Computed values

At the MS2 level, cadmium manganese silicide (CdMnSi) [P4/nmm] (remark: not the ground state) shows a magnetic moment per atom of 0.88 μB per atom.
At the HSEsol level, the Pt-Mn-Fe compound Pt6Mn5Fe [C2/m] (remark: not the ground state) shows a magnetic moment per atom of 2.19 μB per atom.
According to r2SCAN, the Mn-Au compound MnAu5 [Cmmm] has a magnetic moment per atom of 0.75 μB per atom.
At the HSE03 level, ZrNi4Sb [F-43m] (+2.4% biaxial strain in the (001) plane) shows a magnetic moment per atom of 0.20 μB per atom.
At the LDA level, zirconium titanium vanadium sulfide (Zr2TiVS8) [P-3m1] shows a magnetic moment per atom of 0.08 μB per atom.
At the optB86b-vdW level, neptunium palladium germanide (NpPd2Ge2) [I4/mmm] shows a magnetic moment per atom of 0.76 μB per atom.
At the PBEsol level, the Mn-Fe-Ni compound Mn3FeNi2 [P4/mmm] shows a magnetic moment per atom of 1.95 μB per atom.
At the rev-vdW-DF2 level, lithium cobalt chloride (LiCoCl3) [Cmc21] shows a magnetic moment per atom of 0.60 μB per atom.
According to PBEsol+SOC, wolframite-type NiWO4 has a magnetic moment per atom of 0.33 μB per atom.
According to PBEsol, the Co-Ag-Cu-Ir compound Co2Ag2CuIr [C2/m] has a magnetic moment per atom of 0.70 μB per atom.
According to PBEsol, B20 MnSi ((110) in-plane biaxial strain of -0.5%) has a magnetic moment per atom of 0.44 μB per atom. As measured, unstrained MnSi (P213) has a saturation moment per atom of 0.2 μB (below Curie temperature).
At the PBEsol level, cerium cobalt antimonide (CeCoSb2) [P4/nmm] ((110) in-plane biaxial strain of +1.6%) shows a magnetic moment per atom of 0.19 μB per atom.
At the MS-PBEl level, silver nickel oxide (AgNiO2) [C2/c] shows a magnetic moment per atom of 0.25 μB per atom.
According to PBE0, V3PO7 [R3m] (parallel (FM) spin order) has a magnetic moment per atom of 0.55 μB per atom.
At the HLE17 level, cobalt nickel oxide (CoNi5O8) [F-43m] ((111) in-plane biaxial strain of +2%) shows a magnetic moment per atom of 0.76 μB per atom.
At the rev-vdW-DF2 level, RbCrI3 [C2/m] shows a magnetic moment per atom of 0.80 μB per atom.
According to r2SCAN+rVV10, the V-Co-Al compound VCo5Al2 [R-3m] (remark: doubtful) has a magnetic moment per atom of 0.86 μB per atom.
At the MS-PBEl level, MoPO5 [C2/c] (external pressure of 4 GPa) shows a magnetic moment per atom of 0.14 μB per atom.
According to r2SCAN+rVV10, the Fe-Ni compound Fe3Ni2 [I4/mmm] has a magnetic moment per atom of 1.91 μB per atom. In experiments on Fe0.6Ni0.4 (alloy, Fm-3m), the saturation moment per atom is 1.673 μB (5 K, SQUID magnetometry).
According to LDA, iron nickel sulfide (FeNi2S4) [C2/m] has a magnetic moment per atom of 0.02 μB per atom.
At the MVS level, Mn3Si [Fm-3m] shows a magnetic moment per atom of 1.76 μB per atom.
At the HSE12s level, L10 NiFe [P4/mmm] shows a magnetic moment per atom of 1.99 μB per atom. Experiment gives Fe0.5Ni0.5 (alloy, Fm-3m) a saturation moment per atom of 1.69 μB (experimental value quoted from Swartzendruber et al.).
According to r2SCAN, barium strontium iron selenide (Ba3SrFe2Se9) [P3m1] (remark: not the ground state) has a magnetic moment per atom of 0.00 μB per atom.
According to MS2, YZr2Co3 [P4/mmm] (remark: doubtful) has a magnetic moment per atom of 0.41 μB per atom.
At the rSCAN level, manganese nickel gallium nitride (Mn2NiGaN) [P4/mmm] shows a magnetic moment per atom of 0.90 μB per atom.
According to LDA, LiFeO2 [I41/amd] (spins parallel) (remark: doubtful) has a magnetic moment per atom of 0.68 μB per atom.
At the r2SCAN level, ruthenium cobalt silicide (Ru2CoSi) [F-43m] shows a magnetic moment per atom of 1.06 μB per atom.
According to HSE06, zirconium chromium antimonide (ZrCrSb) [Pnma] has a magnetic moment per atom of 0.00 μB per atom.
According to rev-vdW-DF2, V3ZrS3Se5 [Cm] (on the lattice of Hf3ZrS3Se5) has a magnetic moment per atom of 0.25 μB per atom.
According to PBEsol+SOC, the Dy-Cu-Pb compound DyCu2Pb [Fm-3m] has a magnetic moment per atom of 1.13 μB per atom.
According to LDA, MgCo2AsP [Fmm2] (ordered Fmm2 structure) has a magnetic moment per atom of 0.00 μB per atom.
At the PBEsol+SOC level, the Fe-Cu-Ga compound FeCuGa2 [P4/mmm] (uniaxial strain ∥ [001]: -2.4%) shows a magnetic moment per atom of 0.35 μB per atom.